Calculations on AgGeSe4Tl (space group I-4, No. 82) with PET-OMat-S (machine-learned potential) (remark: doubtful) yield a mean lattice thermal conductivity at 300 K of 1.598 W/(m K), a lattice thermal conductivity across the c axis at 300 K of 1.592 W/(m K), a lattice thermal conductivity along the c axis at 300 K of 1.610 W/(m K) and a mean lattice thermal conductivity at 300 K with a single isotope of each element of 1.605 W/(m K).
Experimentally, CuSbS2 (Pnma) at ambient pressure has a thermal conductivity of 1.5 W/(m K) (300 K). Calculations on chalcostibite copper antimony disulfide (external pressure of 4 GPa) with PET-OMat-S (machine-learned potential) yield a mean lattice thermal conductivity at 300 K of 3.284 W/(m K) and a mean lattice thermal conductivity at 300 K with a single isotope of each element of 3.297 W/(m K).
Calculations on CdN2Si (space group I-42d, No. 122) with PET-OMat-S (machine-learned potential) yield a mean lattice thermal conductivity at 300 K of 20.54 W/(m K), a lattice thermal conductivity across the c axis at 300 K of 20.90 W/(m K), a lattice thermal conductivity along the c axis at 300 K of 19.83 W/(m K) and a mean lattice thermal conductivity at 300 K with a single isotope of each element of 21.57 W/(m K).
Calculations on CO2 (carbon dioxide) (space group Pna2_1, No. 33) with PET-OMAD-S (machine-learned potential) yield a mean lattice thermal conductivity at 300 K of 65.92 W/(m K) and a mean lattice thermal conductivity at 300 K with a single isotope of each element of 66.14 W/(m K).
Calculations on ordered AlSb0.5As0.5 (space group P-4m2, No. 115) with DFT (PBEsol) yield a mean lattice thermal conductivity at 300 K of 37.43 W/(m K), a lattice thermal conductivity across the c axis at 300 K of 38.66 W/(m K), a lattice thermal conductivity along the c axis at 300 K of 34.98 W/(m K) and a mean lattice thermal conductivity at 300 K with a single isotope of each element of 38.01 W/(m K).
When HgSe (F-43m) is measured, the thermal conductivity is 0.01 W/(cm K) (300 K, lattice part). Calculations on zinc blende mercury selenide (space group F-43m, No. 216) with DFT (PBEsol) yield a mean lattice thermal conductivity at 300 K of 1.528 W/(m K) and a mean lattice thermal conductivity at 300 K with a single isotope of each element of 1.532 W/(m K).
In the lab, BAs (F-43m) shows a thermal conductivity of 1500 W/(m K) (295 K, nanosecond TDTR). In the lab, BAs (zincblende, F-43m) shows a thermal conductivity of 1000 W/(m K) (single crystal, grown by chemical vapor transport). With PET-OMAD-S (machine-learned potential), we obtain for wurtzite boron arsenide (space group P6_3mc, No. 186) a mean lattice thermal conductivity at 300 K of 667.7 W/(m K), a lattice thermal conductivity across the c axis at 300 K of 685.6 W/(m K), a lattice thermal conductivity along the c axis at 300 K of 631.9 W/(m K) and a mean lattice thermal conductivity at 300 K with a single isotope of each element of 732.2 W/(m K).
Calculations on ordered Cd0.6Mg0.4S (space group I-4m2, No. 119) with PET-OMAD-S (machine-learned potential) yield a mean lattice thermal conductivity at 300 K of 8.088 W/(m K), a lattice thermal conductivity across the c axis at 300 K of 9.434 W/(m K) and a mean lattice thermal conductivity at 300 K with a single isotope of each element of 8.280 W/(m K).